Simulation summary

In experiments on Fe0.5Ni0.5 (alloy, Fm-3m), the saturation moment per atom is 1.65 μB (magnetisation). At the DFT-LDA level, tetrataenite (NiFe) (initial symmetry P4/mmm) shows a net magnetization of 1.6 μB/atom.

At the GGA-PBEsol level, MnFePtNi₅ (No. 71) (uniaxial strain ∥ [001]: +1%) shows a net magnetization of 1.2 μB/atom.

According to MS2, MnFe (No. 221) has a net magnetization of 1.5 μB/atom.

According to GGA-PBE, EuRu₂GaAs (No. 107) ((001) plane strained biaxially by +1.5%) has a net magnetization of 1.4 μB/atom.

At the r²SCAN level, NaCu₂VF₇ (No. 12) shows a net magnetization of 0.0 μB/atom.

According to GGA-PBE, Na2NiTiO4 (P2/m) (+0.75% biaxial strain in the (100) plane) has a net magnetization of 0.2 μB/atom.

At the rev-vdW-DF2 level, MnSeO₄ (No. 40) shows a net magnetization of 0.5 μB/atom.

At the LDA (VWN) level, Mn2PtPd5 (P4/mmm) shows a net magnetization of 1.0 μB/atom.

According to GGA-PBE, CoPdGe (No. 189) has a net magnetization of 0.3 μB/atom.

At the GGA-PBE level, TiCo2Al2 (I4/mmm) shows a net magnetization of 0.5 μB/atom.

According to r²SCAN, LuRhCo (No. 74) has a net magnetization of 0.5 μB/atom.

At the GGA-PBE level, Mn₂IrPd (No. 123) (remark: not the ground state) shows a net magnetization of 2.2 μB/atom.

According to r2SCAN+D3(BJ), VCl₂I₂ (No. 65) (using the TaCl₂I₂ cell parameters) has a net magnetization of 0.2 μB/atom.

According to rev-vdW-DF2, PdReSe₄ (No. 156) (at a pressure of 1.5 GPa) has a net magnetization of 0.2 μB/atom.

At the DFT-LDA level, CdMn5S6 (C2/m) (remark: not the ground state) shows a net magnetization of 1.8 μB/atom.

According to DFT-LDA, CrMnCl₃Br₃ (No. 146) has a net magnetization of 0.0 μB/atom.

At the GGA-PBE level, Y₃Ni₃Ga₈ (No. 8) shows a net magnetization of 0.0 μB/atom.

At the WC level, Fe6ZnSi (P2/m) shows a net magnetization of 1.6 μB/atom.

At the DFT-LDA level, BaCoPtAs₂ (No. 119) (remark: not the ground state) shows a net magnetization of 0.2 μB/atom.

At the GGA-PBEsol level, FeNiP (No. 6) (under biaxial strain of +2% in the (010) plane, other dimensions fixed) shows a net magnetization of 0.4 μB/atom.

As measured, Ni3Al (L12, Pm-3m) at ambient pressure has a saturation moment per atom of 0.0575 μB. According to GGA-PBE, gamma′-Ni₃Al (at a pressure of 4 GPa) has a net magnetization of 0.2 μB/atom.

At the GGA-PBE level, VFeCoNi (No. 47) (remark: doubtful) shows a net magnetization of 0.5 μB/atom.

According to r²SCAN, Rb₃CoO₃ (No. 14) has a net magnetization of 0.0 μB/atom.

According to r²SCAN, Mn₃BN₃ (No. 123) has a net magnetization of 1.5 μB/atom.

According to PBE+U, CsRb₂Fe₂F₇ (No. 139) has a net magnetization of 0.0 μB/atom.

According to DFT-LDA, MnS (Cmc21) (-1.5% uniaxial strain along [100]) has a net magnetization of 0.0 μB/atom.

At the DFT-LDA level, a sheet of MnBi2Se2Te2 shows a net magnetization of 0.7 μB/atom.

According to GGA-PBEsol, HfVSe₄ (No. 7) has a net magnetization of 0.2 μB/atom.

According to PBE+D3(BJ), ZrVS₄ (No. 164) ((0001) plane strained biaxially by +0.5%) has a net magnetization of 0.2 μB/atom.

According to HSE, V₆O₇F₅ (No. 38) (Amm2 configuration, 62% heteroatomic pairs) has a net magnetization of 0.6 μB/atom.

According to rVV10, NbV (No. 221) (using the NbW cell parameters) has a net magnetization of 0.0 μB/atom.

According to GGA-PBEsol, Ti₃Cr₂N₅ (No. 12) ((010) plane strained biaxially by -0.8%) has a net magnetization of 0.4 μB/atom.